Computed values

PBEsol+DMFT at 600 K with a fixed double counting gives L10 NiCu (double counting: fixed, kelvin: 600) a percentage of magnetic-ion-derived states at the poorer edge of the DMFT gap E_g, reported as 0 if E_g is zero or set by a wide band of 0.00 %.
DFT-r2SCAN predicts that YAlCO (P6₃mc) has a computed band gap of 1.67 eV.
r2SCAN+rVV10 predicts that bismuth molybdenum oxide (BiMoO₄) (P2₁/c) has a net magnetic moment μ of 0.01 μB/atom.
When Be2(BO3)(OH) (Pbca) is measured, the volume is 8.27 Å³/atom (diffraction). r2SCAN+rVV10 gives Be₂(BO₃)(OH) (C2) a volume per atom of 8.8 Å³/atom.
r2SCAN+rVV10 gives Ga₂O₂(SeO₃) (Pbcm) a net magnetic moment μ of 0.00 μB/atom.
DFT-r2SCAN predicts that PtAl4Ge5 (Cmcm) has a volume per atom of 20.8 Å³/atom.
DFT-r2SCAN gives eta-W₃Mn₃C a compression modulus of 206 GPa.
DFT-r2SCAN gives iron cobalt germanide (FeCoGe₂) (P2₁) a crystal density of 8.67 g/cm3, a decomposition energy (negative if stable) of 151 meV per atom, an E_coh per atom of 4.25 eV atom⁻¹ and an electronic density of states at the Fermi level N(E_F) of 0.43 per eV per atom.
diffusion Monte Carlo on cohesion (with LDA's fixed nodes) predicts that Sb(BF4)F4 (Cmcm) has an E_coh (DMC) of 4.18 eV atom⁻¹.
DFT-r2SCAN predicts that a (010) slab of LiGaSiSe₄ (Pc) has an ionisation energy of 6.19 eV.
DFT-HSE06 gives lead nickel oxide (PbNi₄O₈) (P1̄) a volume per atom of 12.6 Å³/atom.
r2SCAN+rVV10 predicts that scandium titanium manganese phosphide (Sc₃TiMnP₅) (P3m1) has an E_form of -1.37 eV atom⁻¹.
DFT-r2SCAN gives LiPt2ScO6 (Cmmm) a net magnetic moment μ of 0.00 μB/atom.
r2SCAN+rVV10 gives Bi2MoO5 (P1) an E_form of -1.67 eV atom⁻¹.
DFT-r2SCAN predicts that manganese silicide (Mn₈Si) (R3̄m) has an E_form of -0.03 eV atom⁻¹.
DFT-r2SCAN gives the (111) surface of Ca2ScOsO6 (P21/c) a surface energy per unit area of 1.56 J/m^2.
DFT-r2SCAN gives YMnNi2As2 (P-3m1) a net magnetic moment μ of 0.00 μB/atom.
DFT-r2SCAN predicts that Ca₃LaMnBi₅ intermetallic (C2/m) has a crystal density of 7.05 g/cm3, a decomposition energy (negative if stable) of 181 meV per atom, an E_coh per atom of 3.15 eV atom⁻¹ and an electronic density of states at the Fermi level N(E_F) of 0.19 per eV per atom.
r2SCAN+U gives YNiNbO5 (Pc) (remark: the magnetic order is undecided) a maximum local magnetic moment of 1.65 μB, a magnetic polarization J of 0.24 T and an energy by which FM order is favored over the best competing order of 0.0 meV per magnetic atom.
r2SCAN+rVV10 predicts that In3AsS6 (C2) has a crystal density of 4.60 g/cm3, a decomposition energy (negative if stable) of 23 meV per atom and an E_coh per atom of 3.55 eV atom⁻¹.
DFT-r2SCAN gives a (100) slab of cadmium tantalum nitride (Cd₂TaN₃) (Cmc2₁) an ionisation energy of 5.20 eV.
r2SCAN+rVV10 predicts that VSbP (Pmma) (remark: the magnetic order is undecided) has a maximum local magnetic moment of 1.12 μB, a magnetic polarization J of 0.00 T and a Fermi-level spin polarization magnitude of 0.00 %.
r2SCAN+U gives chromium vanadium oxide (CrV₃O₇) (P1̄) an E_form of -2.46 eV atom⁻¹.
DFT-r2SCAN gives platinum mercury selenide (Pt₃Hg₂Se₂) (I2₁3) a volume per atom of 20.8 Å³/atom.